Simulation summary

DFT-PBEsol run on low cristobalite (SiO₂) (remark: without LO-TO splitting) finished: highest zone-center phonon frequency = 1185 cm-1; vs experiment: highest zone-centre phonon = 1196 cm⁻¹ (powder, infrared spectroscopy)
SevenNet-l3i5 (machine-learned potential) run on Zn2Si2C3 in R3m (remark: without LO-TO splitting) finished: highest zone-center phonon frequency = 830 cm-1
DFT-PBE run on NaCl-type LuS (remark: without LO-TO splitting) finished: highest zone-center phonon frequency = 275 cm-1
DFT-r2SCAN run on BAs, sheet (remark: without LO-TO splitting) finished: highest zone-center phonon frequency = 836 cm-1
PET-OMat-S (machine-learned potential) run on CsCl-type GdAg (remark: without LO-TO splitting) finished: highest zone-center phonon frequency = 98 cm-1
PET-OMAD-S (machine-learned potential) run on Mg2PI in P3m1 (remark: without LO-TO splitting) finished: highest zone-center phonon frequency = 401 cm-1
DFT-PBEsol run on rhombohedral GaAlN₂ in R3m, rhombohedral (remark: without LO-TO splitting) finished: highest zone-center phonon frequency = 707 cm-1
MACE-MPA-0 (machine-learned potential) run on monoclinic Cu₂H₂OS in Pm, monoclinic, under biaxial strain of -1.6% in the (001) plane (remark: without LO-TO splitting) finished: highest zone-center phonon frequency = 3463 cm-1
DFT-PBEsol run on tetragonal Ca₃MnO₄ in P4/mmm, tetragonal (remark: not the ground state; without LO-TO splitting) finished: highest zone-center phonon frequency = 544 cm-1
DFT (LDA) run on wurtzite SiGe in P63mc, -2.25% uniaxial strain along [1-100] (remark: without LO-TO splitting) finished: highest zone-center phonon frequency = 421 cm-1; vs experiment: Si0.5Ge0.5 (diamond-type random alloy, Fd-3m): highest zone-centre phonon = 490 cm⁻¹ (film, 300 K, Raman scattering)
PET-OMat-S (machine-learned potential) run on trigonal Cd₂Mg₂S₃Te in P3m1, trigonal (remark: without LO-TO splitting) finished: highest zone-center phonon frequency = 337 cm-1
DFT-r2SCAN run on AgInAsCl in P3m1, +1% biaxial strain in the (0001) plane (remark: without LO-TO splitting) finished: highest zone-center phonon frequency = 231 cm-1
AM05 run on monoclinic Na₃Li₂Cl₅ in C2/m, monoclinic (remark: without LO-TO splitting) finished: highest zone-center phonon frequency = 288 cm-1
DFT-PBEsol run on CsCl-type AlPd, +1.6% [110] uniaxial strain, lateral dimensions fixed (remark: without LO-TO splitting) finished: highest zone-center phonon frequency = 240 cm-1
AM05 run on hexagonal CaAg₅ in P6/mmm, hexagonal (remark: without LO-TO splitting) finished: highest zone-center phonon frequency = 224 cm-1
DFT-PBEsol run on orthorhombic CaTeO₄ in Cmcm, orthorhombic (remark: without LO-TO splitting) finished: highest zone-center phonon frequency = 815 cm-1
SevenNet-0 (machine-learned potential) run on rhombohedral YCoO₃ in R3c, rhombohedral (remark: without LO-TO splitting) finished: highest zone-center phonon frequency = 437 cm-1
rev-vdW-DF2 run on Cd2Ga2O5 in P-3m1, at 4 GPa (remark: without LO-TO splitting) finished: highest zone-center phonon frequency = 521 cm-1
DFT-PBEsol run on tetragonal Al₄PSbAs₂ in I4̄, tetragonal, under biaxial strain of +2.4% in the (001) plane (remark: without LO-TO splitting) finished: highest zone-center phonon frequency = 377 cm-1
DFT (LDA) run on trigonal SiSn in P3m1, trigonal (remark: without LO-TO splitting) finished: highest zone-center phonon frequency = 459 cm-1
EAM (force field) run on hexagonal AgAl₇ in P6̄m2, hexagonal (remark: without LO-TO splitting) finished: highest zone-center phonon frequency = 273 cm-1
PET-OMat-S (machine-learned potential) run on GaN, +1.5% [112̄0] uniaxial strain, lateral dimensions fixed (remark: without LO-TO splitting) finished: highest zone-center phonon frequency = 661 cm-1; vs experiment: unstrained GaN (P63mc): highest zone-centre phonon = 692 cm⁻¹ (300 K, inelastic x-ray scattering)
PET-OMat-S (machine-learned potential) run on rhombohedral CuCo₃ in R3̄m, rhombohedral (remark: without LO-TO splitting) finished: highest zone-center phonon frequency = 269 cm-1
PET-OMat-S (machine-learned potential) run on tetragonal ScInN₂ in P4/mmm, tetragonal (remark: without LO-TO splitting) finished: highest zone-center phonon frequency = 499 cm-1
SevenNet-0 (machine-learned potential) run on tetragonal W₈CoPtSi₂ in P422, tetragonal (remark: without LO-TO splitting) finished: highest zone-center phonon frequency = 439 cm-1
DFT-PBEsol run on hexagonal InAs in P6₃mc, hexagonal, lattice fixed to that of InSb (remark: without LO-TO splitting) finished: highest zone-center phonon frequency = 159 cm-1; vs experiment: unstrained InAs (F-43m): highest zone-centre phonon = 214.8 cm⁻¹
rigid-ion Morse (force field) run on tetragonal Ba₂SnTiO₆ in P4/mmm, tetragonal (remark: without LO-TO splitting) finished: highest zone-center phonon frequency = 717 cm-1
DFT-PBE run on trigonal CdZrCSe in P3m1, trigonal, uniaxially strained by -1% along [0001] (remark: without LO-TO splitting) finished: highest zone-center phonon frequency = 733 cm-1
DFT (LDA) run on NaGaF4 in R-3m (remark: without LO-TO splitting) finished: highest zone-center phonon frequency = 593 cm-1
DFT-r2SCAN run on tetragonal WS₃ in P4/nmm, tetragonal (remark: doubtful: it relaxed to a cell whose proportions differ from the given one's by over 8%; without LO-TO splitting) finished: highest zone-center phonon frequency = 541 cm-1
PET-OMAD-S (machine-learned potential) run on GaP, under biaxial strain of -2% in the (110) plane (remark: without LO-TO splitting) finished: highest zone-center phonon frequency = 364 cm-1; vs experiment: unstrained GaP (zinc blende, F-43m): highest zone-centre phonon = 367 cm⁻¹ (Raman spectroscopy)
DFT-PBE run on cubic Al₄SbAs₃ in P4̄3m, cubic (remark: without LO-TO splitting) finished: highest zone-center phonon frequency = 376 cm-1